DFT results

Q: What does PBEsol+SOC give for MgAg2Mn2O6 (space group R-3)?
A: The maximum local spin moment is 2.758 μB and the magnitude of the largest atomic orbital magnetic moment is 0.020 μB.

Task: estimate the r²SCAN result for SrV10O15 (space group Cmce) (under uniaxial strain of +2% in the [010] direction) (remark: doubtful).
Answer: maximum local spin moment 1.732 μB and uniaxial stress (tension positive) 3.448 GPa

Task: estimate the vdW-DF-cx result for C12H36Cl12O6S6Tc3 (space group P-1).
Answer: maximum local spin moment 2.214 μB

Q: What does MS1 give for CsScMnCl6 (space group P312)?
A: The maximum local spin moment is 4.560 μB.

Q: What does HSE06 give for SrLaVO4 (space group Cmmm)?
A: The maximum local spin moment is 1.580 μB.

Task: estimate the OFR2 result for Cs2ReF6 (space group P-3m1).
Answer: maximum local spin moment 2.506 μB

Q: What does HSE06 give for BiNi2GaO6 (space group R3) ((11-20) plane strained biaxially by -1.2%)?
A: The maximum local spin moment is 1.696 μB, the elastic strain energy is 2.460 meV atom⁻¹ and the average in-plane normal stress (+ tensile, − compressive) is -3.170 GPa.

Q: What does HSEsol give for Fe6In2N (space group P4/mmm) (remark: doubtful: the cells may be in different spin or electronic states, so their differences needn't come from the stated change)?
A: The maximum local spin moment is 2.879 μB.

Task: estimate the r²SCAN result for CoTiO3 (space group Pnma) (lattice fixed to that of MnTiO3).
Answer: maximum local spin moment 2.662 μB
In experiments on CoTiO3 (R-3), the ordered moment is 3.08 μB (for Co, at 1.5 K, by neutron diffraction, on a powder).

Q: What does r²SCAN give for CrO (space group P42/mmc)?
A: The maximum local spin moment is 3.396 μB.

Q: What does WC give for Cu2Cr3SbSe8 (space group R-3m) (120° spin configuration)?
A: The maximum local spin moment is 2.561 μB and the magnetic energy difference ΔE vs. the FM-start calculation is 56.98 meV per Cr atom.

Task: estimate the LDA+U result for ferberite (FeWO4) (space group P2/c).
Answer: maximum local spin moment 3.579 μB
In the lab, it shows an ordered moment of 4.75 μB (for Fe, 30 K, neutron powder diffraction).

Task: estimate the LDA result for CrB-type MnB ((010)-plane biaxial strain: +1.6%, cell clamped out of plane) (remark: doubtful: the pseudopotential, basis or grid may have caused an error).
Answer: maximum local spin moment 1.962 μB

Q: What does PBEsol give for CeMnCuGe2 (space group I-4m2)?
A: The maximum local spin moment is 2.989 μB.

Task: estimate the HSE06 result for Cs2FeSe2 (space group Ibam).
Answer: maximum local spin moment 3.571 μB

Q: What does LC-ωPBE give for Cu2MnHfS4 (space group I-42m) (+2% biaxial strain in the (010) plane)?
A: The maximum local spin moment is 4.491 μB.

Q: What does HSE06 give for W2CrTe4Se2 (space group P3m1) (ferromagnetic)?
A: The maximum local spin moment is 3.155 μB.

Task: estimate the PBE+U result for Ca2V2O6F (space group P1).
Answer: maximum local spin moment 0.990 μB

Q: What does HISS give for InFeGaF6 (space group C2)?
A: The maximum local spin moment is 3.645 μB.

Task: estimate the PBEsol result for CsK2MnO4 (space group I-42m).
Answer: maximum local spin moment 1.398 μB

Task: estimate the r²SCAN result for CsMnBr3 (space group P63/mmc) ((0001) plane strained biaxially by +2%) (remark: not the ground state).
Answer: maximum local spin moment 4.602 μB, atomic orbital magnetic moment (most magnetic element) 0.013 μB, elastic strain energy 2.634 meV atom⁻¹ and average in-plane normal stress (+ tensile, − compressive) 0.595 GPa
In the lab, unstrained CsMnBr3 (P63/mmc) shows an ordered moment of 3.3 μB (for Mn, neutron diffraction).

Task: estimate the GAM result for SrMnSn (space group P4/nmm) (1.5 GPa).
Answer: maximum local spin moment 4.114 μB

Task: estimate the PBEsol result for AgTlCoCl4 (space group I-4) (spin spiral with a rotation angle of 120°).
Answer: maximum local spin moment 2.373 μB and energy relative to the state initialized with parallel spins 2.433 meV per Co atom

Task: estimate the PBEsol result for FeTlO3 (space group R-3) (+1.5% shear deformation between [1-100] and [11-20]).
Answer: maximum local spin moment 1.917 μB, elastic strain energy 0.476 meV atom⁻¹ and shear stress σs 0.745 GPa